Computed values

According to DFT-PBE, B2 rubidium fluoride has an incompressibility of 29 GPa. Experimentally, RbF (NaCl structure, Fm-3m) has a bulk modulus of 26.2 GPa (298 K, adiabatic). At the SevenNet-l3i5 (machine-learned potential) level, Li2HfMoO4 (P-6m2, #187) shows an incompressibility of 111 GPa. At the PET-OMat-S (machine-learned potential) level, LaFeCrO4 (R3m) shows an incompressibility of 128 GPa. At the optB88-vdW level, GaAs (I4mm) (at 1.5 GPa) shows an incompressibility of 65 GPa. In the lab, GaAs (F-43m) at ambient pressure shows a bulk modulus of 76.9 GPa. At the DFT-PBE level, Mg3SSeTe (P3m1, #156) shows an incompressibility of 43 GPa. According to SevenNet-0 (machine-learned potential), Ga4Sb3P (P-43m, #215) has an incompressibility of 45 GPa. At the AM05 level, fcc titanium shows an incompressibility of 114 GPa. In experiments on Ti (P63/mmc), the bulk modulus is 107.7 GPa (293 K). At the PET-OMat-S (machine-learned potential) level, In2AlSbAs2 (Imm2, #44) (on the lattice of In2GaSbAs2) shows an incompressibility of 48 GPa. According to DFT-PBEsol, ZnWO4 (F-43m) (on the lattice of ZnTeO4) has an incompressibility of 62 GPa. Experiment gives unstrained ZnWO4 (wolframite, P2/c) a bulk modulus of 145 GPa. At the SevenNet-0 (machine-learned potential) level, Sr2TiN2Cl2 (I4/mmm, #139) shows an incompressibility of 51 GPa. According to SevenNet-l3i5 (machine-learned potential), Ni4GeSi3 (P21, #4) has an incompressibility of 169 GPa. According to SevenNet-0 (machine-learned potential), MnPd3 (Pm-3m) (on the lattice of MnNi3) has an incompressibility of 563 GPa. According to PET-MAD-S 1.6 (machine-learned potential), B3NPAs (P3m1, #156) has an incompressibility of 188 GPa. According to PET-MAD-S 1.6 (machine-learned potential), zinc-blende ZnSe has an incompressibility of 61 GPa. Experimentally, it has a bulk modulus of 62.4 GPa. According to MACE-MPA-0 (machine-learned potential), Fe2PdPt3Ni2 (Pmmm, #47) has an incompressibility of 206 GPa. According to DFT (LDA), cuprite (cuprous oxide) has an incompressibility of 146 GPa. Experiment gives it a bulk modulus of 111.96 GPa (298 K, adiabatic). According to rVV10, NaCl-type thorium monosulfide has an incompressibility of 114 GPa. Experiment gives it a bulk modulus of 145 GPa (static compression). At the DFT-PBEsol level, TaVN2 (P-6m2, #187) shows an incompressibility of 351 GPa. According to MACE-MPA-0+D3(BJ) (machine-learned potential), In7GaTe4Se4 (Pm, #6) has an incompressibility of 24 GPa. According to MACE-MPA-0 (machine-learned potential), LaYRu4As4 (C2/m, #12) has an incompressibility of 125 GPa. At the PET-MAD-S 1.6 (machine-learned potential) level, half-Heusler HfPdSn shows an incompressibility of 124 GPa. According to DFT-PBE, C15 HfZn2 has an incompressibility of 111 GPa. According to DFT-PBE, rock-salt hafnium nitride (Fm-3m, #225) has an incompressibility of 272 GPa. In the lab, HfN (Fm-3m) shows a bulk modulus of 306 GPa (rock salt, from single-crystal elastic constants). At the MACE-MPA-0 (machine-learned potential) level, TiCu2Al (P4/mmm, #123) (remark: doubtful: it relaxed to a cell whose proportions differ from the given one's by over 8%) shows an incompressibility of 118 GPa. At the MACE-MPA-0 (machine-learned potential) level, Pb2ZrTiO6 (Pmm2) (remark: doubtful: it relaxed to a cell whose proportions differ from the given one's by over 8%) shows an incompressibility of 64 GPa. As measured, PbZr0.5Ti0.5O3 (alloy) has a bulk modulus of 76 GPa (ceramic, sample possibly porous). At the PET-OMat-S (machine-learned potential) level, yttrium nitride (Fm-3m, #225) (on the lattice of InN) shows an incompressibility of 244 GPa. According to GFN1-xTB (tight binding), B3N2P (Cm, #8) has an incompressibility of 271 GPa. At the DFT-r2SCAN level, diamond-cubic germanium shows an incompressibility of 73 GPa. Experimentally, it has a bulk modulus of 75 GPa (diamond, single crystal, adiabatic). According to SevenNet-l3i5 (machine-learned potential), Ru2Co2Ni (R3m) has an incompressibility of 164 GPa. At the DFT-r2SCAN level, PtAs2 (Pa-3) shows an incompressibility of 154 GPa. When it is measured, the bulk modulus is 224 GPa (cubic pyrite, powder, synchrotron X-ray diffraction in diamond anvil cell). At the GFN1-xTB (tight binding) level, Ru (Fm-3m) shows an incompressibility of 214 GPa. In experiments on Ru (phase not stated), the bulk modulus is 314.7 GPa (single crystal, 73 K, Reuss value from single-crystal elastic constants). At the DFT-r2SCAN level, MgCu2-type SrAl2 (Fd-3m, #227) shows an incompressibility of 52 GPa.